Calculated properties

cubic AlGa3N4 (Pm-3m)
functional: PBEsol
computed band gap: 0.81 eV
experiment: Al0.25Ga0.75N (alloy): optical gap 4.2 eV (film, nanostructure, 10 K, approximate absorption edge, waveguide layer in GaN quantum dot heterostructure, photoluminescence excitation)

Ti2AlC MAX phase (P63/mmc), (11-20) surface, 7.6 Å film
functional: PBEsol
computed band gap: 0.00 eV
experiment: bulk Ti2AlC (MAX phase, P63/mmc): band gap 0 eV (a metal, no gap)

BeSnP2, (110) film, about 10 Å thick (on the ordered crystal's own axes), with Sb for the outermost P
functional: r2SCAN
computed band gap: 0.60 eV

monoclinic ScAlN2 (Cm)
functional: HSE06
computed band gap: 1.66 eV

hexagonal BaAgAs (P6_3/mmc), (11-20)-oriented surface, 4.6 Å thin film
functional: PBEsol
computed band gap: 0.80 eV

Na3As-type Rb3As (P6_3/mmc), (0001)-oriented surface, 16.3 Å thin film
functional: PBE
computed band gap: 0.00 eV

NaCl-type GaN
functional: HSE06@PBE
computed band gap: 1.64 eV
experiment: GaN (phase not stated): band gap 3.4 eV (direct, approximate)

Y4O4Br3Cl (I4mm)
functional: PBE
computed band gap: 4.70 eV

monoclinic InGaSe2 (Pm)
functional: HSE06@PBE
computed band gap: 1.13 eV

trigonal AuCuIn2 (P-3m1)
functional: r2SCAN+D3(BJ)-ATM+SOC
computed band gap: 0.00 eV

Cd (Fm-3m), (001) surface, 13.5 Å film
functional: SCAN
computed band gap: 0.00 eV
experiment: bulk Cd (P63/mmc): band gap 0 eV (a metal, no gap)

In2GaAl2P5 (R3m), (11-20) surface, 6.0 Å film
functional: PBE
computed band gap: 0.57 eV